Computed values

MoSi2 in Fm-3m / PBEsol / electronic density of states near the Fermi level (within about 0.2 eV) 0.779 states/eV per atom / mean carrier speed at the Fermi energy 4.543 10⁵ m/s / ΔE relative to P6222 858.7 meV atom⁻¹
Pt₄TiSi₃ in Pm, (010)-plane biaxial strain: -1.6% / PBE / electronic density of states near the Fermi level (within about 0.2 eV) 0.376 states/eV per atom
VSn₂S₆ in P3̄m1 / r²SCAN (remark: doubtful: the average over energy may be far from the value at the Fermi level itself, and can even change the other way) / electronic density of states near the Fermi level (within about 0.2 eV) 0.284 states/eV per atom
Ta₃CN₂ in Amm2, +1.5% (010) biaxial strain, out-of-plane dimension fixed / revPBE (remark: doubtful: the average over energy may be far from the value at the Fermi level itself, and can even change the other way) / electronic density of states near the Fermi level (within about 0.2 eV) 0.221 states/eV per atom
Au₃In₄Sn₂ in P3̄m1, +0.75% [0001] uniaxial strain / r2SCAN+SOC / electronic density of states near the Fermi level (within about 0.2 eV) 0.316 states/eV per atom
Hf₅C₂N₃ in R3̄m, (0001)-plane biaxial strain: -4.5% / LDA / electronic density of states near the Fermi level (within about 0.2 eV) 0.223 states/eV per atom
Ta₂NbN₃ in P6̄m2 / r2SCAN+rVV10 / electronic density of states near the Fermi level (within about 0.2 eV) 0.036 states/eV per atom
Pb₃GeSn₂ in Cm / r²SCAN / electronic density of states near the Fermi level (within about 0.2 eV) 0.169 states/eV per atom
SiGe in P63/mmc / PBEsol / electronic density of states near the Fermi level (within about 0.2 eV) 0.366 states/eV per atom / mean carrier speed at the Fermi energy 11.02 10⁵ m/s / ΔE relative to P3m1 249.3 meV atom⁻¹
ordered CuMnAs₀.₅Sb₀.₅ in P4mm, +2.4% [001] uniaxial strain / LDA (remark: not the ground state) / electronic density of states near the Fermi level (within about 0.2 eV) 0.562 states/eV per atom / spin polarization around the Fermi energy -33.54 % / maximum spin magnetic moment on a single atom 3.886 μB
Ni in Fm-3m / WC / electronic density of states near the Fermi level (within about 0.2 eV) 1.624 states/eV per atom / mean carrier speed at the Fermi energy 2.904 10⁵ m/s / spin polarization around the Fermi energy -78.85 % / maximum spin magnetic moment on a single atom 0.637 μB; vs experiment: ordered moment 0.62 μB (for Ni, neutron scattering)
CuCdGaO₃ in P3m1 / PBEsol (remark: doubtful: the average over energy may be far from the value at the Fermi level itself, and can even change the other way) / electronic density of states near the Fermi level (within about 0.2 eV) 0.523 states/eV per atom
AuMnSb in P4/nmm / PW91 / electronic density of states near the Fermi level (within about 0.2 eV) 0.524 states/eV per atom / spin polarization around the Fermi energy -11.97 % / maximum spin magnetic moment on a single atom 3.538 μB; vs experiment: AuMnSb (F-43m): ordered moment 4.2 μB (for Mn)
LuRu₃B₂ in P6/mmm, +3% (0001) biaxial strain, out-of-plane dimension fixed / PBEsol / electronic density of states near the Fermi level (within about 0.2 eV) 0.669 states/eV per atom / strain energy per atom 36.17 meV atom⁻¹ / avg. in-plane stress (+ = tension) 14.84 GPa
rock-salt LaAs in Fm3̄m, (110)-plane biaxial strain: -1.5% / r²SCAN (remark: doubtful) / electronic density of states near the Fermi level (within about 0.2 eV) 0.041 states/eV per atom
TaSiC₂ in P3m1, under +1.5% shear between [112̄0] and [11̄00] / PBEsol / electronic density of states near the Fermi level (within about 0.2 eV) 0.482 states/eV per atom / mean carrier speed at the Fermi energy 3.354 10⁵ m/s / strain energy per atom 1.138 meV atom⁻¹ / shear stress component 1.946 GPa